First-principles data

crystal & space group & system & functional & mean atomic volume [Å^3/atom] & measured \\
\hline
ordered Sn$_{0.1}$Ge$_{0.3}$Si$_{0.6}$ & R3m, rhombohedral & biaxially strained by +1.2% in the (0001) plane & DFT (LDA) & 22.3 & - \\
Hf-Ru-Pd compound Hf$_{2}$RuPd & P4/mmm, tetragonal & - & DFT-r2SCAN & 17.5 & - \\
L12 HfPt$_{3}$ & - & - & DFT (LDA) & 15.5 & HfPt3 (P63/mmc): volume = 15.83 Å³/atom (diffraction) \\
Li2Cd2PBi & R3m & - & SevenNet-l3i5 (machine-learned potential) & 23.2 & - \\
ordered MgGe$_{0.5}$Si$_{0.5}$As$_{2}$ & I-42m, tetragonal & - & BEEF-vdW & 25.1 & - \\
Lu2Sc2N2O3 & Cm & - & SevenNet-l3i5 (machine-learned potential) & 13.7 & - \\
Sr-Ag compound SrAg$_{5}$ & P6/mmm, hexagonal & - & vdW-DF2 & 24.5 & volume = 21.47 Å³/atom (diffraction) \\
Ti-W compound Ti$_{3}$W$_{5}$ & Cmmm, orthorhombic & - & SCAN & 15.5 & - \\